Calculations on UGeP (No. 129) with r2SCAN yield a volumetric mass density of 9.33 g cm⁻³, an energy above the convex hull of competing phases of 141 meV per atom, an atomisation energy per atom of 5.00 eV per atom and a density of states at the Fermi energy of 0.84 per eV per atom.
In the lab, KMnO4 (Pnma) shows a cohesive energy of 2203.8 kJ/mol (enthalpy of atomisation at 298 K). In the lab, KMnO4 (orthorhombic, Pnma) shows a density of 2.7 g/cm³ (298 K). Calculations on potassium manganate(VII) (KMnO4) (No. 88) with r2SCAN yield a volumetric mass density of 2.77 g cm⁻³, an energy above the convex hull of competing phases of -13 meV per atom and an atomisation energy per atom of 4.13 eV per atom.
Calculations on Ti5MnSb2 (No. 140) with r2SCAN yield a maximum local magnetic moment of 2.62 μ_B, a saturation magnetisation μ_0M_s of 0.11 T and a magnitude of the spin polarisation P at the Fermi energy of 23 %.
Calculations on NiPtCl6 (No. 148) with r2SCAN+U (remark: the magnetic order is undecided) yield a net magnetization of 0.25 μB/atom.
With G0W0 from r2SCAN (with r2SCAN's spin-orbit coupling added), we obtain for NaHg4F5 (No. 139) a calculated smallest direct gap from G0W0 with spin-orbit coupling of 3.41 eV and a calculated minimum direct gap minus fundamental gap from G0W0 with spin-orbit coupling of 1.62 eV.
With PBEsol+DMFT at 600 K, we obtain for rubidium iron molybdate (RbFeMo2O8) (No. 164) a magnetic-ion share of the DOS at whichever edge of that gap has the smaller share of 3 %.
With PBE, we obtain for indium disilicate (In2Si2O7) (No. 12) a net magnetization of 0.00 μB/atom.
In the lab, KFeO2 (Pbca) shows a formation enthalpy of -1.79 eV/atom (298 K, thermochemical tables). Calculations on potassium ferrite (KFeO2) (No. 62) with r2SCAN+U yield a formation energy of -1.78 eV per atom.
With HSE06, we obtain for MoTeSe (No. 164) a calculated direct gap E_g^dir of 1.62 eV.
Calculations on KNaSiO3 (No. 157) with r2SCAN yield a net magnetization of 0.00 μB/atom.
With r2SCAN, we obtain for Mn2CoPt (No. 225) a maximum local magnetic moment of 3.62 μ_B, a saturation magnetisation μ_0M_s of 1.96 T, a magnitude of the spin polarisation P at the Fermi energy of 66 % and an energy of the lowest non-ferromagnetic order relative to the ferromagnetic state of 69 meV per magnetic atom.
With HSE06, we obtain for LuThTaO6 (No. 174) a calculated band gap E_g of 3.50 eV.
Calculations on K2PdSb2 (No. 63) with r2SCAN+rVV10 yield a calculated direct gap E_g^dir of 0.87 eV.
With r2SCAN+U, we obtain for Cs4NiO2Br3 (C2/m) a net magnetization of 0.00 μB/atom.
Calculations on Mn2O(AsO4) (No. 15) with r2SCAN+U (remark: the magnetic order is undecided) yield a maximum local magnetic moment of 4.21 μ_B, a saturation magnetisation μ_0M_s of 0.12 T and an energy of the lowest non-ferromagnetic order relative to the ferromagnetic state of -16.8 meV per magnetic atom.
With r2SCAN, we obtain for sodium yttrium fluoride (NaYF4) (No. 143) a K_0 of 85 GPa.
With r2SCAN, we obtain for SrNi3Ir2Sb3 (No. 63) a formation energy of -0.31 eV per atom.
Calculations on Zr2TiI6 (No. 11) with r2SCAN+rVV10 yield a maximum local magnetic moment of 1.14 μ_B and a saturation magnetisation μ_0M_s of 0.00 T.
With r2SCAN, we obtain for MnPdAs (No. 189) a volumetric mass density of 8.11 g cm⁻³, an energy above the convex hull of competing phases of 30 meV per atom, an atomisation energy per atom of 3.83 eV per atom and a density of states at the Fermi energy of 0.29 per eV per atom.
With r2SCAN+rVV10 with independent particles and HSE06's gap, at 589 nm, we obtain for LuGeSe3 (R-3) (gap: HSE06, wavelength: 589, thickness: 500) a n(589 nm) of 3.04 and an optical birefringence at 589 nm of 0.447.
With r2SCAN, we obtain for RbBr2Cl (No. 123) a volumetric mass density of 2.70 g cm⁻³, an energy above the convex hull of competing phases of 39 meV per atom and an atomisation energy per atom of 2.28 eV per atom.
Calculations on Bi2O2(TeO3) (No. 8) with r2SCANh yield a net magnetization of 0.00 μB/atom.
Calculations on La2CdMnO6 (No. 14) with PBE yield a maximum local magnetic moment of 2.43 μ_B, a saturation magnetisation μ_0M_s of 0.00 T and an energy of the lowest non-ferromagnetic order relative to the ferromagnetic state of 0.0 meV per magnetic atom.
Calculations on Ba3Am2O5Te (Pmmm) with r2SCAN yield a maximum local magnetic moment of 5.18 μ_B and a saturation magnetisation μ_0M_s of 0.00 T.
Calculations on Sr2VO4 (P21/c) with r2SCAN+U (remark: the magnetic order is undecided) yield a net magnetization of 0.00 μB/atom.
Calculations on Re2Os5B4 (No. 166) with r2SCAN yield a volumetric mass density of 18.05 g cm⁻³, an energy above the convex hull of competing phases of 88 meV per atom, an atomisation energy per atom of 7.48 eV per atom and a density of states at the Fermi energy of 0.38 per eV per atom.
With PBE, we obtain for YWC2 (P63/mmc) a volumetric mass density of 9.49 g cm⁻³, an atomisation energy per atom of 7.22 eV per atom and a density of states at the Fermi energy of 0.34 per eV per atom.
Calculations on caesium aluminium sulfate (CsAl(SO4)2) (No. 164) with HSE06 yield a calculated direct gap E_g^dir of 7.59 eV.
With vdW-DF3-opt2, we obtain for Er2Cl3 (No. 12) a volumetric mass density of 6.01 g cm⁻³ and an energy above the convex hull of competing phases of -44 meV per atom.
With PBE+MBD, we obtain for B3O4F (No. 36) (scheme: MBD, parts: chains) an equilibrium volume V_0 at the PBE+MBD level of 12.59 Å3/atom and a binding energy of chains in PBE+MBD of 105 meV/Å.
Calculations on ReCl4 (P2/c) with r2SCAN+rVV10 yield a net magnetization of 0.00 μB/atom.
Calculations on CsRb2KS4 (Pmm2) with evGW0 yield a calculated band gap E_g of 4.45 eV.